First-principles data

Within PBEsol, K3ZnH5 [I4/mcm] is found to have a volume of 16.5 Å³ per atom. Experimentally, it has a volume of 17.83 Å³/atom (diffraction).
ordered AlP0.8As0.2 [I-4] was studied in GFN1-xTB (tight binding), where its volume equals 21.4 Å³ per atom.
HfPd3 [R-3m] was studied in PBEsol, where its volume equals 15.5 Å³ per atom. Experiment gives HfPd3 (P63/mmc) a volume of 15.57 Å³/atom (diffraction).
Within PET-MAD-S 1.6 (machine-learned potential), YInN2 [P4/mmm] is found to have a volume of 13.7 Å³ per atom.
Within PBE, RuPd [R-3m] is found to have a volume of 14.4 Å³ per atom.
Within PBE, ordered Cd0.75Zn0.25S0.75Se0.25 [R3m] is found to have a volume of 25.4 Å³ per atom.
Within PBE, Sc2NiGa8 [P4/mmm] is found to have a volume of 16.9 Å³ per atom.
Ga5AlP3As3 [Pmm2] (uniaxial [001] strain of -2%) was studied in PET-OMat-S (machine-learned potential), where its volume equals 22.1 Å³ per atom.
Within PET-MAD-S 1.6 (machine-learned potential), Pb3Zn2SeTe4 [C2/m] (uniaxial [100] strain of +1.6%) is found to have a volume of 32.7 Å³ per atom.
Within PBE, La3CoBr3 [Pm-3m] is found to have a volume of 31.5 Å³ per atom.
Within optB88-vdW, HgZrCO [P3m1] is found to have a volume of 17.5 Å³ per atom.
Within MACE-MPA-0 (machine-learned potential), MgLaLuO4 [I4mm] (6 GPa) is found to have a volume of 12.2 Å³ per atom.
InGaAlP3 [P3m1] (uniaxial [1-100] strain of -1.5%) was studied in PBE, where its volume equals 22.5 Å³ per atom.
stannite-type copper cadmium tin selenide ((001) in-plane biaxial strain of -0.5%) was studied in r2SCAN, where its volume equals 24.5 Å³ per atom. As measured, unstrained Cu2CdSnSe4 (I-42m) has a volume of 24.26 Å³/atom (diffraction).
Ga3AlAs4 [P3m1] was studied in PET-MAD-S 1.6 (machine-learned potential), where its volume equals 22.9 Å³ per atom.
ordered Zr0.5Ti0.5Se2 [P2/m] ((100) in-plane biaxial strain of -0.75%) was studied in PBE+D3(BJ), where its volume equals 22.1 Å³ per atom. Experiment gives unstrained Zr0.5Ti0.5Se2 (P2/m) a volume of 23.13 Å³/atom (diffraction).
Within SevenNet-0 (machine-learned potential), Pb3S2Se [P-3m1] (uniaxial [0001] strain of -0.75%) is found to have a volume of 28.0 Å³ per atom.
GaAlNAs [P3m1] ((0001) in-plane biaxial strain of -1%) was studied in r2SCAN, where its volume equals 16.3 Å³ per atom.
Within PET-OMAD-S (machine-learned potential), zinc blende tin carbide is found to have a volume of 15.9 Å³ per atom.
Cu3Au-type Ni3Pt was studied in PBEsol, where its volume equals 11.7 Å³ per atom.
A15 Nb3Ge [Pm-3n] was studied in r2SCAN, where its volume equals 17.0 Å³ per atom. In the lab, it shows a volume of 17.25 Å³/atom (diffraction).
Within PBEsol, Na2ZnBr4 [Pnma] is found to have a volume of 29.5 Å³ per atom. Experimentally, it has a volume of 29.81 Å³/atom (diffraction).
YScInN3 [P3m1] (uniaxial [0001] strain of -3%) was studied in PET-OMAD-S (machine-learned potential), where its volume equals 12.4 Å³ per atom.
Within PBEsol, ZrCuSi2 [P4/nmm] is found to have a volume of 15.1 Å³ per atom.
Within vdW-DF2, WVO4 [Cmmm] (antiferromagnetic order between adjacent (010) planes) is found to have a volume of 11.5 Å³ per atom.
Zn8S5Se3 [P3m1] was studied in PBE+D3(BJ), where its volume equals 20.6 Å³ per atom.
Within rev-vdW-DF2, TaMoSe4 [P2/m] is found to have a volume of 21.0 Å³ per atom.
Within LDA, zinc tin arsenide [R3m] is found to have a volume of 24.8 Å³ per atom. As measured, ZnSnAs2 (I-42d) has a volume of 25.04 Å³/atom (diffraction).
Within rigid-ion Morse (force field), Sr3SnTi2O9 [Cmmm] ((001) in-plane biaxial strain of +2.4%) is found to have a volume of 12.9 Å³ per atom.
TiMn2 [P63/mmc] (-3% uniaxial strain along [1-100]) was studied in PBEsol, where its volume equals 12.1 Å³ per atom. Experimentally, unstrained TiMn2 (P63/mmc) has a volume of 13.27 Å³/atom (diffraction).
Cu3Au-type Pt3Zn was studied in PBE, where its volume equals 15.2 Å³ per atom. When it is measured, the volume is 14.75 Å³/atom (diffraction).
Within revPBE+D3(BJ), antifluorite lithium sulfide is found to have a volume of 13.9 Å³ per atom. In experiments on it, the volume is 15.62 Å³/atom (diffraction).